Simulation summary

## α-PbAlO(BO3)
PBE results
volume per atom: 12 Å³/atom
experimental value: volume = 11.33 Å³/atom (diffraction)

## dolomite (calcium magnesium carbonate)
revTPSS results
ΔE_f: -2.2 eV atom⁻¹
experimental value: formation enthalpy = -2326.3 kJ/mol (298.15 K)

## orthorhombic perovskite scandium aluminate
HSE06 results
unit cell dimension a: 5.213 Å
lattice parameter b: 7.205 Å
lattice parameter c: 4.924 Å
experimental value: a = 5.232, b = 7.204, c = 4.937 Å (diffraction, on the paper's own axes)

## cubic Laves phase TaCo2
revTPSS results
volume per atom: 12 Å³/atom
experimental value: volume = 12.59 Å³/atom (diffraction)

## chalcopyrite CdSnP2 in I-42d
vdW-DF3-opt2 results
ΔE_f: -0.1 eV atom⁻¹
experimental value: formation enthalpy = -89.8 kJ/mol, or -0.233 eV/atom

## spinel ZnFe2O4 in Fd-3m
PBE+U results
ΔE_f: -1.7 eV atom⁻¹
experimental value: formation enthalpy = -1.734 eV/atom (cubic)

## orthorhombic trinickel boride (Ni3B) in Pnma
B3LYP results
ΔE_f: -0.1 eV atom⁻¹
experimental value: formation enthalpy = -88.9 kJ/mol (orthorhombic, 298 K)

## brucite Mg(OH)2 in P-3m1
revPBE+D3 results
static k value: 8
experimental value: static permittivity = 8.9 (brucite)

## α-bismuth niobate
r2SCANh results
ΔE_f: -2.3 eV atom⁻¹

## MgZn2-type ScFe2
r2SCAN+D4 results
magnetization M: 1.1 μB per atom
experimental value: net moment = 0.773 μB/atom (at 4 K, from magnetisation isotherms, on a powder)

## hexagonal hafnium diboride
BLYP results
volume per atom: 10 Å³/atom
experimental value: volume = 9.90 Å³/atom (diffraction)

## orthorhombic mercuric chloride (HgCl2) in Pnma
PBEsol results
remark: it relaxed far from the starting structure
ΔE_f: -0.7 eV atom⁻¹
experimental value: formation enthalpy = -230 kJ/mol (298 K)

## tetragonal RhGa3 in P4_2/mnm
LDA results
volume per atom: 17 Å³/atom
experimental value: RhGa3 (Cmc21): volume = 15.56 Å³/atom (diffraction)

## cubic perovskite strontium titanate
AM05 results
volume per atom: 12 Å³/atom
experimental value: volume = 11.91 Å³/atom (diffraction)

## B27-titanium monoboride
r²SCAN results
lattice parameter b: 3.049 Å
lattice parameter c: 4.556 Å
experimental value: a = 6.12, b = 3.06, c = 4.56 Å (diffraction, on the paper's own axes)

## filled skutterudite PrFe4P12
rVV10 results
bulk modulus K: 141 GPa

## A15 trivanadium silicide in Pm-3n
r2SCAN+rVV10 results
magnetization M: 0.2 μB per atom

## PdSn2 in I41/acd
HSE06 results
unit cell dimension a: 6.500 Å
lattice parameter c: 24.665 Å
experimental value: a = 6.49, c = 24.39 Å (low-temperature, tI48)

## rock-salt strontium selenide in Fm-3m
r2SCAN0 results
bulk modulus K: 46 GPa
experimental value: bulk modulus = 45.2 GPa (powder)

## 1T-germanium diiodide
HSEsol results
ΔE_f: -0.3 eV atom⁻¹
experimental value: formation enthalpy = -88.002 kJ/mol, or -0.30403 eV/atom (298 K)

## cubic antimony trioxide (Sb2O3) in Fd-3m
vdW-DF3-opt2 results
unit cell dimension a: 11.134 Å
experimental value: a = 11.16 Å (D6_1 (cubic), diffraction)

## YIG garnet
revPBE results
compressional wave velocity v_p: 6.63 km/s
shear wave velocity: 3.55 km/s
T_D: 512 K
experimental value: longitudinal speed of sound = 7.29 km/s (garnet, 293 K), transverse speed of sound = 3.886 km/s (garnet, 293 K, Hill average of single-crystal elastic constants, ultrasonic pulse), Debye temperature = 562 K (garnet, from elastic constants)

## YCl3 in C2/m
r2SCAN+rVV10 results
cohesive energy: 4.75 eV atom⁻¹
experimental value: cohesive energy = 4.64 eV per atom (heats of formation)

## hexagonal Mn3Sn in P6_3/mmc
r2SCANh results
unit cell dimension a: 5.880 Å
lattice parameter c: 4.743 Å
experimental value: a = 5.66, c = 4.53 Å (hexagonal DO19)

## antifluorite sodium telluride
optB86b-vdW results
computed band gap: 2.1 eV

## beta-NbPt3
SCAN results
unit cell dimension a: 4.871 Å
lattice parameter b: 5.523 Å
lattice parameter c: 9.288 Å
crystallographic angle β: 100.84 deg
experimental value: b = 5.537 Å (on the paper's own axes)

## brannerite-type magnesium metavanadate
PBE+D3 results
unit cell dimension a: 9.402 Å
lattice parameter b: 3.432 Å
lattice parameter c: 6.838 Å
crystallographic angle β: 111.57 deg
experimental value: a = 9.296, b = 3.5, c = 6.741 Å (monoclinic brannerite-type, powder XRD, on the paper's own axes)

## demicheleite-(I) (bismuth sulfoiodide)
PBEsol results
unit cell dimension a: 8.455 Å
lattice parameter b: 4.126 Å
lattice parameter c: 10.318 Å
experimental value: a = 8.516, b = 4.176, c = 10.264 Å (powder, 300 K, synchrotron XRD, on the paper's own axes)

## orthorhombic SrMgSnSe4 in Fdd2
PBE results
volume per atom: 30 Å³/atom
experimental value: volume = 28.47 Å³/atom (293 K, diffraction)

## Fe3Al2Si3O12 in Ia-3d
PBE0 results
elastic tensor component C33: 304 GPa
elastic tensor component C44: 86.4 GPa
elastic tensor component C66: 86.4 GPa
experimental value: C44 = 94.4 GPa (almandine garnet, single crystal, 293 K, natural garnet)

## YSAG (yttrium scandium aluminum garnet), using the r²SCAN-relaxed structure
B3LYP results
computed band gap: 6.5 eV
experimental value: band gap = 6.0 eV (garnet, 298 K)

## tetragonal iridium oxide (IrO2) in P4_2/mnm
r2SCAN+D3 results
volume per atom: 11 Å³/atom
experimental value: volume = 10.68 Å³/atom (diffraction)